With DFT (r2SCAN), we obtain for In5P2As3 (Cm) (at a pressure of 3 GPa) a lowest optical-branch frequency at the BZ center (negative for an imaginary mode) of 48.22 cm^-1.

Calculations on Hg2Cd2Se3Te (Pm) (+1.5% biaxial strain in the (100) plane) with DFT (LDA) yield a lowest optical-branch frequency at the BZ center (negative for an imaginary mode) of 22.35 cm^-1.

With DFT (r2SCAN), we obtain for Ba2Au (P-3m1) a lowest optical-branch frequency at the BZ center (negative for an imaginary mode) of 57.90 cm^-1, a phonon contribution to the basal-plane electrical resistivity at 300 K of 37.75 micro-ohm cm, a ρ_ph(300 K) along c of 31.42 micro-ohm cm, an electron-phonon coupling strength λ of 0.309 and an electronic mean free path ℓ at 300 K of 7.917 nm.

Measurements on unstrained Cd (P63/mmc) find an electron–phonon coupling constant of 0.38 (by McMillan's formula, inverted McMillan formula from Tc and the Debye temperature). With DFT (PBEsol), we obtain for hcp Cd (uniaxial [11-20] strain of -2.25%, laterally clamped) a lowest optical-branch frequency at the BZ center (negative for an imaginary mode) of 41.31 cm^-1, an electron-phonon coupling strength λ of 0.371 and an electronic mean free path ℓ at 300 K of 18.37 nm.